[r2SCAN+rVV10] Na2BaPb2TeSe3 in No. 160: hydrogenic acceptor ionization energy E_A = 35.1 meV, acceptor Bohr radius = 5.0 angstrom, hydrogenic donor ionization energy E_D = 2.8 meV, donor Bohr radius = 57.8 angstrom, total (electronic + ionic) dielectric constant ε_0 for screening of a point charge = 47.4
[r2SCAN] Y2AgGaO5 in No. 157, (11-20) surface (remark: may be polar): γ_surf = 1.06 J/m^2
[r2SCAN] Fe3Pd5 in No. 65, (111) surface: vacuum work function = 4.44 eV
[r2SCAN] half-Heusler LiGaSn in F-43m, (210) surface: vacuum work function = 3.86 eV
[r2SCAN] LiCr4N5 in No. 12, (31-2) surface: vacuum work function = 4.21 eV
[r2SCAN] La2Zr2O7 in Fd-3m: shear modulus G = 89 GPa, elastic modulus (E) = 228 GPa [measured: shear modulus = 94.2 GPa (pyrochlore, ceramic, 298 K, fully dense value, ultrasonic pulse-echo), Young's modulus = 239 GPa (powder)]
[HSEsol] Ba16Al7TiSnSb7S40 in No. 8: calculated band gap = 1.85 eV
[r2SCAN+rVV10] CuNbF8 in No. 14: E_form = -2.67 eV atom⁻¹